Calculated properties

Crystal, Symmetry, Case, Method, Remark, Result, experiment
SrMgNiPdSi2, #13, superlattice with 2/2 periodicity, DFT (r2SCAN), -, average bond length from Ni to its 7 closest atoms 2.487 Å; average bond length from Pd to its 7 closest atoms 2.603 Å, -
Ca2PtRhSi2, #11, superlattice with 2/2 periodicity, optB88-vdW, doubtful: it includes the strain energy of another functional's geometry, formation energy from the elements -0.82 eV/atom, -
ordered CaGa2Sn0.5Ge0.5, #65, -, DFT (r2SCAN), -, formation energy from the elements -0.28 eV/atom, -
La2Au8InAg, #115, superlattice with 2/2 periodicity, DFT (r2SCAN), -, formation energy from the elements -0.51 eV/atom, -
InS, #58, -, vdW-DF3-opt1, doubtful: it relaxed to a cell whose proportions differ from the given one's by over 8%, volume per atom 23.3 Å^3/atom, volume = 23.29 Å³/atom (diffraction)
ordered Cs0.5Rb0.5MgSb, #99, -, hybrid DFT (HSE06), -, electron effective mass m* 0.28 mₑ, -
ordered Zr4CuAs0.5P0.5, #89, superlattice with 1/1 periodicity, SCAN, -, calculated energy band gap 0.00 eV, -
MnSeTe, -, "sheet, two layers, parallel, Se over Te", mTASK, -, net magnetic moment μ 1.04 Bohr magnetons per atom, -